First-principles data

crystal; space group; method; cell volume per atom [Å3/atom]; observed
Ni3Si; P63/mmc; DFT-r2SCAN; 10.4; -
CdGaAlS4; I-4; r2SCAN+rVV10; 22.3; -
GaCr5Se8; F-43m; DFT-r2SCAN; 21.3; -
Cs3NbCl8; P6_3mc; r2SCAN+rVV10; 32.4; -
CaSnF6; Fm-3m; DFT-r2SCAN; 18.7; -
Ag2MgSiSe4; I-4; r2SCAN+rVV10; 24.7; -
Hf3Si2; P4/mbm; revTPSS; 17.6; -
ZrTa2C3; Immm; revTPSS; 11.6; -
TbPt3Zn2; P6_3/mmc; DFT-r2SCAN; 16.9; -
Zr4NbTe4; I4/m; r2SCAN+rVV10; 24.5; -
Gd3Os; Pnma; DFT-r2SCAN; 27.3; -
Zn4O3S; I-42m; DFT-r2SCAN; 13.5; -
Na4FeAl3O8; P1; DFT-r2SCAN; 12.6; -
Mn3Zn5; Cmmm; DFT-r2SCAN; 14.1; -
Ge2Te3; P-31m; r2SCAN+rVV10; 29.5; -
Li2ZrTeO6; R3; DFT-HSE06; 10.7; volume = 10.69 Å³/atom (diffraction)
Zr3AlO; Cmcm; DFT-r2SCAN; 17.2; -
TiV2O6; P4_2/mnm; DFT-HSE06; 9.9; -
Cd2Pb2Sb3P; C2; r2SCAN+rVV10; 33.4; -
half-Heusler YPtSb; -; DFT-r2SCAN; 23.8; volume = 23.05 Å³/atom (diffraction)
PbZrO4; P2/c; DFT-PBEsol; 13.1; -
NaCl-type CaSe; -; r2SCAN+rVV10; 25.8; -
wurtzite-derived MgGeN2; -; r2SCAN+rVV10; 11.7; -
MgZr3Fe8; R3m; DFT-r2SCAN; 14.6; -
Nb3Be2; P4/mbm; DFT-r2SCAN; 14.2; -
Ca2Fe7O11; C2/m; r2SCAN+U; 10.7; -
CaCu3Co4O12; Im-3; DFT-r2SCAN; 8.8; -
Sr2MgH6; P-3m1; r2SCAN+rVV10; 11.9; -
FeCoB2; Pmc2_1; DFT-r2SCAN; 7.8; -
glaserite-type K3Na(SeO4)2; -; DFT-r2SCAN; 15.8; volume = 16.29 Å³/atom (diffraction)
Na2Te2O7; Imma; DFT-r2SCAN; 12.4; -
LiNiP3O9; R3; r2SCAN+U; 14.2; -